First-principles data

| compound | symmetry | case | theory | remark | result | experimental value |
|---|---|---|---|---|---|---|
| tetragonal Pt5Au intermetallic | P4/mmm | - | GGA-PBEsol | - | minimum optical phonon frequency ω_min at the Γ point (imaginary modes negative) 46.58 cm⁻¹ | - |
| zinc-blende HgSe | F-43m | - | N12 | - | cell volume per atom 29.6 Å³ per atom | volume = 28.07 Å³/atom (diffraction) |
| K2NiF4-type C2S | I4/mmm | -1% biaxial strain in the (100) plane | PET-OMat-S (machine-learned potential) | without LO-TO splitting | maximum zone-center phonon frequency (no LO-TO splitting) 735 cm⁻¹ | - |
| β-vanadia | - | - | r²SCAN+rVV10 | - | cell volume per atom 11.1 Å³ per atom | V2O5 (Pmmn): volume = 12.80 Å³/atom (292 K, diffraction) |
| GaAl3As2PSb | Cm | - | GGA-PBEsol | - | minimum optical phonon frequency ω_min at the Γ point (imaginary modes negative) 74.09 cm⁻¹ | - |
| tetragonal LaAgMgCd4 intermetallic | P4/mmm | - | r²SCAN+rVV10 | - | cell volume per atom 24.7 Å³ per atom | - |
| LuCo4Ga | F-43m | - | mBEEF | - | formation enthalpy -0.25 eV/atom | - |
| cubic Mo2RuCu intermetallic | Fm-3m | - | DFT-LDA | - | formation enthalpy 0.43 eV/atom | - |
| beta-silyl rubidium | - | - | PET-OMAD-S (machine-learned potential) | - | K_0 11 GPa | - |
| rhombohedral molybdenum(IV) sulfide | - | +2% uniaxial strain along [0001] | GFN1-xTB (tight binding) | doubtful: it relaxed to a cell whose proportions differ from the given one's by over 8% | elastic strain energy 1.441 meV atom⁻¹; tension-positive uniaxial stress 1.222 GPa | - |
| Ba3GeN | Pm-3m | - | LAK | - | formation enthalpy -0.44 eV/atom | - |
| tetragonal NaLiCdSnTe4 | I-4 | - | r²SCAN | - | reciprocal of the direction-averaged inverse hole effective mass 0.447 m_0; maximum zone-centre vibrational frequency of the computational cell 291.5 cm⁻¹ | - |